crystal & symmetry & case & method & remark & result & observed \\
\hline
Zr$_3$Se$_4$ & No. 65 & - & r2SCAN & - & unscreened plasma energy of free electrons 4.55 eV; least unscreened plasma energy over polarisations 4.06 eV; lowest plasmon 19.43 eV; plasmonic quality −ε1/ε2 at 633 nm 0.92; sunlight absorbed by an opaque piece 44 %; daylight through a 10 nm film 67 % & - \\
AgSiTeO$_6$ & No. 15 & - & r2SCAN & - & magnetic moment 0.00 μB/atom & - \\
C$_{16}$H$_{13}$N$_3$O$_5$ & No. 4 & - & r²SCAN+rVV10 & - & energy above hull 459 meV/atom; cohesive energy 4.97 eV/atom; density 1.54 g/cm³ & - \\
AuCu$_4$Sb & No. 216 & - & r2SCAN & - & interband ε2 (0.5 eV) 98; interband ε2 (0.75 eV) 78; interband ε2 (1 eV) 65; interband ε2 (1.25 eV) 63; interband ε2 (1.5 eV) 28; interband ε2 (2 eV) 16 & - \\
orthorhombic perovskite neodymium gallium oxide & - & - & r2SCAN & 4f levels left out & calculated least direct gap 4.69 eV & smallest direct gap 6.29 eV (generalized ellipsometry) \\
MnPt2Zn & P4/mmm & - & r2SCAN & - & states at the Fermi level per eV per atom of its element (Mn 3d) 0.15; states at the Fermi level per eV per atom of its element (Pt 5d) 0.19; states at the Fermi level per eV per atom of its element (Zn 3d) 0.011 & - \\
V2WAl & Ama2 & - & r2SCAN & - & mean Bader charge (V) 0.50 e; mean Bader charge (W) -1.75 e; mean Bader charge (Al) 0.76 e & - \\
In$_2$FeTeO$_8$ & No. 65 & - & r²SCAN+U & - & nearest neighbours (Fe–O) 1.83 Å; nearest neighbours (Te–O) 1.90 Å; nearest neighbours (In–O) 2.11 Å & - \\
In$_2$Ag$_3$Hf$_2$ & No. 12 & - & r2SCAN & - & formation energy -0.08 eV/atom & - \\
TlCdBrCl2 & Cmcm & - & r²SCAN+rVV10 & - & calculated least direct gap 3.20 eV; calculated band gap with spin-orbit coupling 3.00 eV & - \\
Zn$_2$Pt$_3$Mn & No. 123 & - & r2SCAN & - & states at the Fermi level per eV per atom of its element (Mn 3d) 0.20; states at the Fermi level per eV per atom of its element (Pt 5d) 0.15; states at the Fermi level per eV per atom of its element (Zn 3d) 0.008 & - \\
MnCr & No. 221 & - & r2SCAN & - & elastic constant (C11) 127 GPa; elastic constant (C12) 62.5 GPa; elastic constant (C44) 92.5 GPa & - \\
Bi$_4$Au$_3$Ce$_3$ & No. 220 & - & r²SCAN+rVV10 & - & electron effective mass 0.35 m_e & - \\
FeCdCaF$_6$ & No. 102 & - & r²SCAN+U & - & magnetisation 0.36 T & - \\
KSnSbTe3 & P21/m & 121Sb Mössbauer spectrum & r²SCAN+rVV10 & - & isomer shift against InSb (Sb) -7.02 mm/s; quadrupole coupling (Sb) 1.22 mm/s; field gradient Vzz (Sb) -2.78 ×10²¹ V/m²; field gradient's asymmetry (Sb) 0.69 & - \\
ScAuSn & P63mc & - & r2SCAN & - & field gradient Vzz (Sc) 0.33 ×10²¹ V/m²; field gradient's asymmetry (Sc) 0.00; quadrupole coupling size (Sc) 1.77 MHz; highest NQR line (Sc) 0.378 MHz; field gradient Vzz (Sn) 9.16 ×10²¹ V/m²; field gradient's asymmetry (Sn) 0.00 & - \\
MoPd4Pt4 & I4/mmm & - & r2SCAN & - & field gradient Vzz (Mo) -1.16 ×10²¹ V/m²; field gradient's asymmetry (Mo) 0.00; quadrupole coupling size (Mo) 0.619 MHz; highest NQR line (Mo) 0.186 MHz; field gradient Vzz (Pd) -4.71 ×10²¹ V/m²; field gradient's asymmetry (Pd) 0.27 & - \\
Zn$_2$Ir & No. 63 & - & r2SCAN & - & states at the Fermi level per eV per atom of its element (Ir 5d) 0.27; states at the Fermi level per eV per atom of its element (Zn 3d) 0.009 & - \\
MoFr$_3$S$_4$ & No. 59 & - & r²SCAN+rVV10 & - & field gradient Vzz (Mo) 3.04 ×10²¹ V/m²; field gradient's asymmetry (Mo) 0.93; quadrupole coupling size (Mo) 1.62 MHz; highest NQR line (Mo) 0.433 MHz & - \\
In$_2$Au$_6$Pd & No. 12 & - & r2SCAN & - & elastic constant (C46) 12.2 GPa & - \\
BiKrF7 & P21/c & - & r²SCAN+rVV10 shifted to the HSE06 gap & - & refractive index at 589 nm (at 17° from c) 1.54; refractive index at 589 nm (at 23° from a) 1.63; refractive index at 589 nm (along b) 1.82 & - \\
Pd3S4 & Fd-3m & - & r2SCAN & - & interband ε2 (3 eV) 12; interband ε2 (5 eV) 3.7 & - \\
Cu5Sn & C2/m & - & r2SCAN & - & permittivity at 633 nm (ε1) -8.4; permittivity at 633 nm (ε2) 10 & - \\
Zr2MnZn16 & R3m & - & r2SCAN & metallic, and in good metals electrons carry most of the heat & bulk over shear modulus 1.63; longitudinal sound speed 5.11 km/s; transverse sound speed 2.97 km/s; mean sound speed 3.29 km/s; Debye temperature 400 K; minimum lattice thermal conductivity 1.0 W/(m K) & - \\
Pb$_2$OsO$_6$H & No. 8 & - & r2SCAN & - & field gradient Vzz (Pb) -10.0 ×10²¹ V/m²; field gradient's asymmetry (Pb) 0.89; field gradient Vzz (H) 3.63 ×10²¹ V/m²; field gradient's asymmetry (H) 0.02; quadrupole coupling size (H) 0.251 MHz; highest NQR line (H) 0.190 MHz & - \\
La$_4$B$_6$O$_{15}$ & No. 15 & - & r2SCAN & - & distance to the next valence band 0.00 eV & - \\
La2MnZrS6 & P21/c & - & HSE06 & - & calculated least direct gap 2.45 eV & - \\
calcium magnesium silicide & No. 11 & - & r2SCAN & - & hole mass (along b) 0.17 m_e; hole mass (at 11° from [101]) 0.82 m_e; hole mass (at 19° from [10−1]) 1.1 m_e & - \\
Cd$_4$KP$_3$ & No. 166 & - & r2SCAN & - & bulk over shear modulus 1.75; longitudinal sound speed 3.98 km/s; transverse sound speed 2.27 km/s; mean sound speed 2.52 km/s; Debye temperature 258 K; minimum lattice thermal conductivity 0.56 W/(m K) & - \\
TlBr2F & C2/m & - & r²SCAN+rVV10 & - & electrons per atom (filled shells, F 2p) 5.6; band centre from the valence band top (filled shells, F 2p) -2.68 eV & - \\
Zn$_{15}$Ag$_2$Zr$_2$ & No. 166 & - & r2SCAN & - & resistivity times mean free path along worst axis 20.6 ×10⁻¹⁶ Ω m² & - \\
V$_3$Mn$_3$Ag$_2$O$_{12}$ & No. 15 & - & r²SCAN+U & - & elastic constant (C44) 25.9 GPa; elastic constant (C55) 35.3 GPa; elastic constant (C66) 20.8 GPa; elastic constant (C15) 15.6 GPa; elastic constant (C25) -12.0 GPa; elastic constant (C35) -5.4 GPa & - \\